Simulation summary

Mn5Si3-type Zr5Si3 by DFT-HSE06 -> unit-cell parameter a 7.971 angstrom, c lattice constant 5.549 angstrom; vs experimental value: a = 7.886 Å (hexagonal)
NaCl-type SrTe by optB86b-vdW -> unit-cell parameter a 6.650 angstrom; vs experimental value: a = 6.66 Å (NaCl type, 298 K)
eulytite (Bi4Si3O12) by vdW-DF-cx -> unit-cell parameter a 10.276 angstrom; vs experimental value: a = 10.3 Å (eulytite, neutron diffraction)
calcite (CaCO3) by HSE06+D3 -> unit-cell parameter a 4.981 angstrom, c lattice constant 16.863 angstrom; vs experimental value: a = 4.987, c = 17.034 Å (298 K, diffraction)
gamma-CuBr in F-43m by vdW-DF3-opt2 -> unit-cell parameter a 5.661 angstrom; vs experimental value: a = 5.691 Å (sphalerite, 298 K)
monoclinic Pb2O3 in P21/c, #14 by optB86b-vdW -> unit-cell parameter a 7.611 angstrom, lattice parameter b 5.713 angstrom, c lattice constant 7.858 angstrom, β 112.93 degrees
C15 Rh2Ho by r2SCAN+D4 -> unit-cell parameter a 7.438 angstrom; vs experimental value: a = 7.426 Å (C15 Cu2Mg type)
AlMnCu2 Heusler alloy by DFT-HSE06 -> unit-cell parameter a 6.017 angstrom; vs experimental value: a = 5.9 Å